Simulation summary

Cu2GeS3 [Imm2] / HSE (remark: doubtful) / theoretical minimum direct band gap: 0.702 eV [expt.: Cu2GeS3 (Cc): band gap 1.65 eV (powder, 295 K, quantum-efficiency edge)]
Al4GaN4As [I-4m2], -1.5% uniaxial strain parallel to [001] / HSE / density of states N(E) averaged over approximately E_F ± 0.2 eV: 0.074 states/eV per atom
Zr4Pd5In [P4/mmm] / r²SCAN / volume: 19 A^3/atom
Hf6Bi2P [P-62m] / revTPSS / volume: 21 A^3/atom
W / PBEsol+SOC / density of states N(E) averaged over approximately E_F ± 0.2 eV: 0.408 states/eV per atom / average Fermi velocity: 7.949 10⁵ m/s
LaAg2Pb2 [I4/mmm] / r²SCAN / E_form: -0.3 eV per atom
ordered CdSe0.5Te0.5 [P3m1] / LDA / E_form: -0.4 eV per atom
Ag8In [I4/mmm] / BEEF-vdW (remark: doubtful: the k-mesh, or the interpolation on it, may be too coarse) / density of states N(E) averaged over approximately E_F ± 0.2 eV: 0.282 states/eV per atom